Calculated properties

According to PBE+D2, zinc tin oxide (ZnSnO₂) (P4mm) (at a pressure of 3 GPa) (remark: doubtful) has a harmonic average of the effective mass of holes over crystal directions of 0.587 m0.
According to HSE06@PBE, strontium zirconium tin oxide (Sr₂ZrSnO₆) (P4/mbm) has a theoretical min. direct gap of 4.303 eV.
At the MACE-MPA-0 (machine-learned potential) level, the Ta-W compound TaW (Cmmm) (uniaxial strain ε = -3% along [010]) shows a cell volume per atom of 16.9 Å³/atom.
At the WC level, NaW2O6 (Fm-3m) (remark: doubtful: it includes the strain energy of another functional's geometry) shows a formation energy from the elements of -2.24 eV per atom.
According to optB88-vdW, Sb4O3S3 (C2) (remark: doubtful: it includes the strain energy of another functional's geometry) has a formation energy from the elements of -0.86 eV per atom.
According to RPBE, Pb2FeNbO6 (P4/mmm) has a magnetic moment of 0.43 μB per atom.
At the r2SCAN+D3(BJ) level, W3MoSe3Te5 (Pm) (+0.8% uniaxial strain along [010]) shows a N(E) within ~0.4 eV of EF of 0.221 states/eV per atom.
According to PBE+D3(BJ), CuSbPCl (P3m1) has a theoretical Eg of 0.41 eV.
According to GGA-PBEsol, AlNbP2Cl2 (P2/m) has a formation energy from the elements of -0.51 eV per atom.
According to GGA-PBE, nickel tin arsenide (Ni₄SnAs₁₀) (R3m) has a cell volume per atom of 20.5 Å³/atom.
At the r²SCAN level, Ti5Al2C3 (R-3m) (+1% biaxial strain in the (10-10) plane) shows a N(E) within ~0.2 eV of EF of 0.311 states/eV per atom.
At the GGA-PBEsol level, indium aluminum nitride (InAlN₂) (R3m) (at a pressure of 6 GPa) (remark: doubtful) shows a mean high-frequency relative permittivity of 6.394.
At the MACE-MPA-0 (machine-learned potential) level, the Ni-Cu-Bi compound Ni₃CuBi₂ (P6̄m2) shows a formation energy from the elements of 0.26 eV per atom.
When Bi0.5Na0.5TiO3 (rhombohedral perovskite, R3c) is measured, the band gap is 3.07 eV (powder, UV-vis absorption). At the HSE level, sodium bismuth titanium oxide (NaBiTi₂O₆) (P4mm) shows a theoretical Eg of 3.75 eV.
According to GGA-PBE, InBSb₂ (P3m1) has a density of 5.784 g/cc, an average nearest-neighbor distance of 2.458 Å, a unit cell dimension a of 4.118 Å, a lattice parameter c of 7.217 Å and a mean distance d_avg of the 4 nearest atoms from the B site of 2.429 Å.
Experimentally, unstrained GaN (hexagonal, P63mc) has a band gap of 3.4 eV. At the PBE+D3(BJ) level, α-GaN (uniaxial strain ε = -1.5% along [0001]) shows a theoretical min. direct gap of 1.905 eV.
At the PBE+D3(BJ) level, Mo3ReS4Se4 (P-6m2) (+2% biaxial strain in the (0001) plane, other dimensions held) shows a magnetic moment of 0.02 μB per atom.
At the r2SCAN+rVV10 level, PtNi3Al4 (Pm) shows a N(E) within ~0.2 eV of EF of 0.337 states/eV per atom.
At the GGA-PBEsol level, the Ba-Cd-La compound BaCd₄La (F4̄3m) shows a theoretical Eg of 0.00 eV.
At the LDA level, rubidium calcium cadmium chloride (Rb₄Ca₃CdCl₁₂) (Im3̄m) shows a theoretical min. direct gap of 4.425 eV.
At the GGA-PBEsol level, magnesium cadmium tin sulfide (MgCd₂SnS₄) (P3m1) shows a cell volume per atom of 26.0 Å³/atom.
According to GGA-PBE, CoPd (C2/m) (+0.5% biaxial strain in the (100) plane) has a distance from cobalt to the furthest atom in its first coordination sphere of 2.951 Å and an ε⊥ (normal to the (100) plane) of -0.375 %.
According to LDA (VWN), TaNbN2 (P-6m2) (remark: doubtful: it includes the strain energy of another functional's geometry) has an energy relative to the P6̄2m ordering of -0.607 meV/atom.
At the BLYP level, Zr₃Te₂S (R32) ((0001) biaxial strain, ε = +0.8%) (remark: without LO-TO splitting) shows an ω_max(Γ) of 224 cm^-1.
According to PET-OMat-S (machine-learned potential), B3Al3N4P2 (Cm) (remark: without LO-TO splitting) has an ω_max(Γ) of 1176 cm^-1.
According to PET-MAD-S 1.6+D3(BJ) (machine-learned potential), HfNF (F4̄3m) (uniaxial strain ε = -2.4% along [111]) has an E(ε) − E(0) of 3.064 meV/atom and a σ_uniaxial (tensile > 0) of -3.876 GPa.
According to optB88-vdW, FeCa₂SbO₆ (P2₁/m) ((100) biaxial strain, ε = +4.5%) (remark: not the ground state; doubtful) has a N(E) within ~0.4 eV of EF of 0.168 states/eV per atom and a spin polarisation near the Fermi level of -37.16 %.
At the r²SCAN level, Ca₃BN₃ (P4/mmm) shows a theoretical min. direct gap of 0.818 eV.
Measurements on MnS2 (pyrite, Pa-3) find an ordered moment of 5 μB (for Mn). According to GGA-PBE, manganese sulfide (MnS₂) (Pa3̄) has a N(E) within ~0.4 eV of EF of 0.534 states/eV per atom, a spin polarisation near the Fermi level of -94.39 % and a highest spin moment of any atom of 1.073 μB.
At the GGA-PBEsol level, B2 AlNi ((110) biaxial strain, ε = +0.8%) shows a softest optical mode frequency at q = 0 (negative if unstable) of 287.5 cm^-1.
According to LDA, a two-dimensional structure of SbP has an EA of 3.99 eV.
According to GFN1-xTB (tight binding), SnSi₄Ge₅ (I4̄m2) (remark: without LO-TO splitting) has an ω_max(Γ) of 345 cm^-1.